## Ta5W5Mo2 [C2/m]
r²SCAN results
small-sphere absorption in water over the 400–700 nm range: 12 μm²/μm³
small-sphere absorption in water over the 700–1350 nm range: 4.4 μm²/μm³

## BaAlH5 [Pna2_1]
r²SCAN results
main component Vzz of the EFG tensor at Ba: -2.81 ×10²¹ V/m²
ηQ(Ba): 0.67
modulus of the barium nuclear quadrupole coupling e²Qq/h: 16.0 MHz
highest pure quadrupole resonance frequency of barium: 8.60 MHz
main component Vzz of the EFG tensor at Al: -1.62 ×10²¹ V/m²
ηQ(Al): 0.24

## Bi2CuTiO6 [P2_1/c]
r2SCAN+U results
mean Bader charge on bismuth atoms: 1.98 e
mean Bader charge on copper atoms: 1.23 e
mean Bader charge on titanium atoms: 2.35 e
mean Bader charge on oxygen atoms: -1.26 e

## EuPtAl2Ge [I4mm]
r²SCAN results
formation energy: -0.94 eV per atom

## stannite Cu2FeSnS4
r²SCAN results
magnetic moment per atom: 0.00 Bohr magnetons per atom

## SrNiRhP2 [I-4m2]
r²SCAN results
formation energy: -0.92 eV per atom

## Tl-1212 TlSr2YCu2O7
r²SCAN results
average on-site plus induced spin moment μs per Cu: 0.60 μB

## CuZn(OH)3Cl [P2_1/m]
r2SCAN+rVV10 results
electron effective mass m*: 10.00 m0

## Tl2AgBr2Cl [Cmc2_1]
HSE results
calculated energy gap: 3.29 eV

## Zr5Co4Zn [P4/mmm]
r²SCAN results
mean Bader charge on zirconium atoms: 1.30 e
mean Bader charge on cobalt atoms: -1.35 e
mean Bader charge on zinc atoms: -1.09 e

## KCu3Te2 [C2/m]
r²SCAN results
density: 5.70 g/cm^3

## SrGaTeO5 [C2/c]
r²SCAN results
average Bader volume of Sr: 17.1 Å^3
average Bader volume of Ga: 9.3 Å^3
average Bader volume of Te: 10.8 Å^3
average Bader volume of O: 15.2 Å^3

## Ca2AlRuO6 [C2/m]
r2SCAN shifted to the HSE06 gap results
n(0): 2.36
electronic dielectric constant: 5.56
n(589 nm): 2.62
optical birefringence (λ → ∞): 0.010
birefringence at 589 nm: 0.047
lowest photon energy with direct absorption coefficient α_dir ≥ 1 μm⁻¹: 2.54 eV

## K4YNp3Se8 [R-3m]
r2SCAN+rVV10 results
main component Vzz of the EFG tensor at Y: 0.96 ×10²¹ V/m²
ηQ(Y): 0.00

## ScCo2In [Pmma]
r²SCAN results
In 5p PDOS per atom integrated over occupied states: 2.6
EF-referenced center of mass of the occupied In 5p partial DOS: -3.02 eV

## K2PdCl4 [P4/mmm]
r2SCAN with spin–orbit coupling results
r²SCAN energy gap with spin-orbit interaction: 1.62 eV
observed: optical gap 1.83 eV (single crystal, 8 K, optical absorption)